Computed values

tantalum metal (No. 223)
functional: DFT (PBEsol)
mean atomic volume: 18.1 Å³ per atom
measured: Ta (P-421m): volume = 18.34 Å³/atom (diffraction)

TiSnPt2S7Te (Cm)
functional: r2SCAN meta-GGA
mean atomic volume: 22.0 Å³ per atom

ordered In0.25Ga0.75As0.25Sb0.75 (No. 160), -3% isotropic strain within the (0001) plane
functional: PET-OMat-S (machine-learned potential)
mean atomic volume: 28.8 Å³ per atom

ordered Sr0.5Ca0.5O (No. 166)
functional: vdW-DF2
mean atomic volume: 16.4 Å³ per atom

La2Ir2Ag (Immm)
functional: PET-OMat-S (machine-learned potential)
mean atomic volume: 23.1 Å³ per atom

ordered ScHf0.5Zr0.5Ti2Sb2 (No. 38)
functional: DFT (PBEsol)
mean atomic volume: 20.0 Å³ per atom

RbLiMg3O4 (No. 8)
functional: DFT-LDA
mean atomic volume: 12.1 Å³ per atom

NaCeS2 (No. 166)
functional: HSE06 hybrid DFT
mean atomic volume: 24.9 Å³ per atom